{"formula": "ordered Ge0.5Si0.5O2", "sg": "Cmmm, No. 65", "case": "+2.4% strain along the [001] axis, no transverse cell relaxation", "xc": "PBE0@PBE", "computed smallest direct gap [eV]": 5.413}
{"formula": "wurtzite MgO", "case": "applied [11-20]–[1-100] shear of +1.5%", "xc": "HSE06@PBE", "computed smallest direct gap [eV]": 5.069, "lab value": "unstrained MgO (Fm-3m): band gap 7.8 eV (direct)"}
{"formula": "ordered Mg0.5Zn0.5O", "sg": "P3m1, No. 156", "case": "-2% isotropic strain within the (0001) plane", "xc": "PBE0@PBE", "computed smallest direct gap [eV]": 4.067, "lab value": "Mg0.5Zn0.5O (alloy, P63mc): band gap 4.5 eV (film)"}
{"formula": "AgNO2", "sg": "Imm2, No. 44", "xc": "GW (G0W0 from PBE)", "computed smallest direct gap [eV]": 3.635}
{"formula": "MgSiO3", "sg": "C2/m", "xc": "HSE06@PBE", "computed smallest direct gap [eV]": 6.586, "lab value": "MgSiO3 (enstatite, Pbca): band gap 8.8 eV (300 K, normal-incidence specular reflectance)"}
{"formula": "cubic GaN", "xc": "LAK", "computed smallest direct gap [eV]": 2.329, "lab value": "band gap 3.3 eV (cubic)"}
{"formula": "ordered BaZr0.5Ti0.5O3", "sg": "Fm-3m, No. 225", "xc": "B3LYP", "computed smallest direct gap [eV]": 4.235}
{"formula": "GaAlN2", "sg": "P3m1", "case": "-0.5% biaxial strain in the (0001) plane", "xc": "PBE+D3(BJ)", "computed smallest direct gap [eV]": 2.939}
{"formula": "ordered GeHf0.5Ti0.5O3", "sg": "I4mm, No. 107", "case": "pressure: 6 GPa", "xc": "DFT (LDA)", "computed smallest direct gap [eV]": 2.335}
{"formula": "ReNbS4", "case": "2D sheet, both in-plane lattice constants changed by +0.8%", "xc": "HSE06@PBE", "computed smallest direct gap [eV]": 1.917}
{"formula": "B5AlN6", "sg": "R3, No. 146", "xc": "DFT (PBEsol)", "computed smallest direct gap [eV]": 5.423}
{"formula": "ordered W0.5Mo0.5O3", "sg": "Pmc21, No. 26", "xc": "hybrid DFT (HSE06)", "computed smallest direct gap [eV]": 3.627}
{"formula": "V4AgLuO12", "sg": "P-1, No. 2", "xc": "DFT (PBEsol)", "computed smallest direct gap [eV]": 1.494}
{"formula": "BaSnGe3O9", "sg": "P-6c2", "case": "+1.2% biaxial strain in the (10-10) plane", "xc": "DFT (PBEsol)", "computed smallest direct gap [eV]": 2.950}
{"formula": "Ba3HfTi2O9", "sg": "P-3m1", "xc": "mBJ", "computed smallest direct gap [eV]": 3.285}
{"formula": "Ta2O5", "sg": "I4/mmm, No. 139", "xc": "HSE06@PBE", "computed smallest direct gap [eV]": 3.482, "lab value": "Ta2O5 (Amm2): band gap 4.0 eV (powder, diffuse reflectance)"}